Computed values

| compound | space group | system | theory | remark | result | observed |
|---|---|---|---|---|---|---|
| CrWN2 | P3m1 | P3m1 order with 6% unlike pairs | r2SCAN meta-GGA | - | average DOS within approximately ±0.4 eV of the Fermi level 0.535 states/eV per atom | - |
| CuPt-ordered GaP0.5As0.5 | - | - | PET-OMat-S+D3(BJ) (machine-learned potential) | - | isotropic shear modulus μ (Hill approximation) 44.00 GPa; Young's modulus E in the Hill approximation 110.3 GPa; c11 141.6 GPa; c12 46.00 GPa; c13 36.27 GPa; c33 151.2 GPa | - |
| ZrRu3C | Pm-3m | - | GGA-PBEsol | without LO-TO splitting | highest-frequency Γ mode without LO–TO splitting 546 cm⁻¹ | - |
| LiCaSn2 | F-43m | - | RPBE | - | volume per atom 27.9 Å³ per atom | - |
| B2 TiRh | Pm-3m | - | GGA-PBEsol | - | volume per atom 14.5 Å³ per atom | TiRh (P4/mmm): volume 14.60 Å³/atom (diffraction) |
| LiNbO3 (lithium metaniobate) | Pna21 | +2.4% biaxial strain in (001), no Poisson relaxation | GGA-PBEsol | - | strain energy 8.755 meV/atom; mean in-plane stress (negative in compression) 5.742 GPa | - |
| KAlZr2O6 | Amm2 | started as Cm | TPSS | doubtful: it includes the strain energy of another functional's geometry | total energy with respect to the Amm2 structure 0.01 meV/atom | - |
| ordered TaSi0.5Ge0.5 | Pmmm | at 1.5 GPa | DFT-LDA | - | average DOS within approximately ±0.2 eV of the Fermi level 0.400 states/eV per atom; ⟨vF⟩ 8.338 10⁵ m/s | - |
| LiNd2AgP4 | P-4m2 | - | GGA-PBE | - | volume per atom 19.0 Å³ per atom | - |
| Rh3O4 | Fd-3m | - | WC | - | average DOS within approximately ±0.4 eV of the Fermi level 0.862 states/eV per atom | - |
| Ga3P2As | P3m1 | - | GGA-PBEsol | - | cell parameter a 3.896 angstrom; unit cell dimension c 9.546 angstrom; mass per unit volume 4.580 g/cc; mean nearest-neighbour (NN) spacing 2.367 angstrom; shortest Ga–neighbor distance in the first coordination shell 2.351 angstrom; maximum distance from Ga to its first-shell neighbors 2.446 angstrom | - |
| InGa2As3 | P3m1 | +1.6% biaxial strain in (10-10), no Poisson relaxation | PET-MAD-S 1.6+D3(BJ) (machine-learned potential) | - | strain energy 5.696 meV/atom; mean in-plane stress (negative in compression) 2.259 GPa | - |